- AuMnTe<sub>4</sub> in P2/m, No. 10: PBEsol K<sub>0</sub> 36 GPa
- ThSc<sub>11</sub>N<sub>12</sub> in C2/m, No. 12: r²SCAN K<sub>0</sub> 204 GPa
- Na<sub>2</sub>GeSeS<sub>2</sub> in Cmc2<sub>1</sub>, No. 36: r²SCAN K<sub>0</sub> 26 GPa
- Ni<sub>6</sub>B<sub>5</sub> in Cmcm, No. 63: r²SCAN K<sub>0</sub> 267 GPa
- Pt<sub>2</sub>Fe<sub>17</sub> in I4/mmm, No. 139: r²SCAN K<sub>0</sub> 183 GPa
- Mo<sub>2</sub>VLiS<sub>6</sub> in P6<sub>3</sub>/mcm, No. 193: r²SCAN K<sub>0</sub> 54 GPa
- Fe<sub>7</sub>Zr<sub>4</sub>Si in Pnnm, No. 58: r²SCAN K<sub>0</sub> 142 GPa
- VTiO<sub>4</sub> in C2/m, No. 12: r2SCAN+U K<sub>0</sub> 177 GPa
- Al<sub>4</sub>Co<sub>3</sub>Li in Im-3m, No. 229: r²SCAN K<sub>0</sub> 145 GPa
- Cs2ZnTe2 in P-4m2: r2SCAN+rVV10 K<sub>0</sub> 21 GPa
- orthorhombic magnesium metasilicate perovskite: r²SCAN K<sub>0</sub> 257 GPa [expt.: bulk modulus 246.4 GPa (perovskite (orthorhombic), 298 K, adiabatic)]
- CuSi<sub>17</sub>As<sub>3</sub> in Pm, No. 6: r²SCAN K<sub>0</sub> 71 GPa
- MgNiP2O7 in C2: r2SCAN+U K<sub>0</sub> 140 GPa
- Ag<sub>3</sub>Os<sub>4</sub>Er<sub>7</sub> in P4/mmm, No. 123: r²SCAN K<sub>0</sub> 99 GPa
- Ir<sub>2</sub>Cr<sub>3</sub>KS<sub>8</sub> in C2/m, No. 12: r²SCAN K<sub>0</sub> 65 GPa
- VGaBeO<sub>4</sub> in Pnma, No. 62: r²SCAN K<sub>0</sub> 217 GPa
- GaFe<sub>2</sub>B in P-6m2, No. 187: r²SCAN K<sub>0</sub> 151 GPa
- GaCu in Pnma, No. 62: r²SCAN K<sub>0</sub> 110 GPa
- Ti<sub>9</sub>Hf<sub>6</sub>RbC<sub>12</sub>O<sub>6</sub> in P-31m, No. 162: r²SCAN K<sub>0</sub> 111 GPa
- Zr8Nb8SnSb7 in P4mm: r²SCAN K<sub>0</sub> 134 GPa
- Al<sub>5</sub>CuO<sub>9</sub> in P-3, No. 147: r²SCAN K<sub>0</sub> 246 GPa
- CdYCsSe<sub>3</sub> in Cmcm, No. 63: r2SCAN+rVV10 K<sub>0</sub> 27 GPa
- Nb<sub>2</sub>TaN<sub>3</sub> in P-6m2, No. 187: r²SCAN K<sub>0</sub> 342 GPa
- ThY<sub>4</sub>N<sub>5</sub> in C2/m, No. 12: r²SCAN K<sub>0</sub> 170 GPa
- CrMg<sub>2</sub>O<sub>5</sub> in C2/m, No. 12: r²SCAN K<sub>0</sub> 55 GPa
- V<sub>4</sub>Mn<sub>3</sub>Mg<sub>3</sub>O<sub>16</sub> in R32, No. 155: r2SCAN+U K<sub>0</sub> 111 GPa
- AlScBeO<sub>4</sub> in Pnma, No. 62: r²SCAN K<sub>0</sub> 210 GPa
- Li3Ti3Ta5Ir8Si8 in Pmm2: r²SCAN K<sub>0</sub> 209 GPa
- chromium disilicide in I4/mmm, No. 139: r²SCAN K<sub>0</sub> 215 GPa [expt.: CrSi2 (P6222): bulk modulus 172 GPa (single crystal)]
- HfBa<sub>2</sub>S<sub>4</sub> in I4/mmm, No. 139: r2SCAN+rVV10 K<sub>0</sub> 64 GPa
- CdBe<sub>4</sub>Po<sub>4</sub>Te in I-4, No. 82: r²SCAN K<sub>0</sub> 48 GPa
- TlSe-type In<sub>0.5</sub>Ga<sub>0.5</sub>Te: r2SCAN+rVV10 K<sub>0</sub> 25 GPa